First-principles data

SCAN run on ordered Hf0.5Zr0.5Si [P4/mmm], uniaxial strain ∥ [100]: +3% finished: volume = 19 Å³ per atom
PET-OMat-S (machine-learned potential) run on Al10 Cu1 Ni8 Rh1 [I4/mmm], ε_biax = +1.5% in the (001) plane finished: volume = 12 Å³ per atom
PET-OMAD-S (machine-learned potential) run on Bi8 Pd1 Rh2 Zn1 [Pmmm] finished: volume = 26 Å³ per atom
r2SCAN meta-GGA run on Ba1 Rh3 Zn2 [P6/mmm], ε_biax = -1.2% in the (0001) plane finished: volume = 18 Å³ per atom
PET-OMat-S (machine-learned potential) run on Cr2 N4 Nb1 W1 [P3m1] finished: volume = 12 Å³ per atom
PET-MAD-S 1.6 (machine-learned potential) run on Al1 Li1 S2 [R3m] finished: volume = 17 Å³ per atom
HSE06 hybrid DFT run on Cu3 Nb1 Te4 [I-42m] finished: volume = 27 Å³ per atom
rev-vdW-DF2 run on C3 O2 [Cmce] finished: volume = 15 Å³ per atom
PET-OMat-S (machine-learned potential) run on ordered PbS0.25Se0.5Te0.25 [I-42m] finished: volume = 42 Å³ per atom
HSE06 hybrid DFT run on Ba1 Cu1 P1 Te4 [I-4] finished: volume = 37 Å³ per atom
rVV10 run on C2 N2 O1 [Pbca] finished: volume = 15 Å³ per atom
SCAN0 run on ordered Si0.5Sn0.5 [F-43m] finished: volume = 27 Å³ per atom
HSE06 hybrid DFT run on Hf1 O4 Si1 [Cmmm], ε_biax = -1.2% in the (010) plane finished: volume = 10 Å³ per atom; vs experiment: unstrained Hf1 O4 Si1 (I41/amd): volume = 10.73 Å³/atom (diffraction)
DFT (PBEsol) run on HfFe2Al [Fm-3m] finished: volume = 13 Å³ per atom
GFN1-xTB (tight binding) run on ordered In0.5Ga2.5BP4 [R3m] finished: volume = 20 Å³ per atom
DFT-LDA run on B2 NiMn finished: volume = 11 Å³ per atom; vs experiment: volume = 13.23 Å³/atom (diffraction)
DFT (PBEsol) run on anti-K2NiF4-type Ca4Bi2O, uniaxial strain ∥ [100]: +1% finished: volume = 26 Å³ per atom
DFT (PBEsol) run on Cd1 Mn1 Se2 [Cm], ε_biax = +0.8% in the (001) plane finished: volume = 26 Å³ per atom
r2SCAN meta-GGA run on ordered Sn0.5Ge0.5Se [R-3m] finished: volume = 25 Å³ per atom
optB88-vdW run on Co2Ga2Se5 [P-3m1], at 3 GPa finished: volume = 20 Å³ per atom
PET-OMat-S (machine-learned potential) run on In1 Li8 [I4/mmm] (remark: doubtful: it relaxed to a cell whose proportions differ from the given one's by over 8%) finished: volume = 19 Å³ per atom
PET-OMat-S (machine-learned potential) run on CeFeSi [P4/nmm], +1.5% biaxial strain in the (001) plane finished: volume = 18 Å³ per atom
SevenNet-0 (machine-learned potential) run on Cr1 Cu1 Te2 [R-3m], at 8 gigapascals (remark: doubtful: it relaxed to a cell whose proportions differ from the given one's by over 8%) finished: volume = 20 Å³ per atom
rev-vdW-DF2 run on B2 F3 I3 [P-6], at 1 gigapascals finished: volume = 26 Å³ per atom